How well do first-principles methods describe Sc11Os4 (Fm-3m)?

Volume: calculated: r²SCAN 19.75 Å³/atom | measured: 19.80 Å³/atom (diffraction)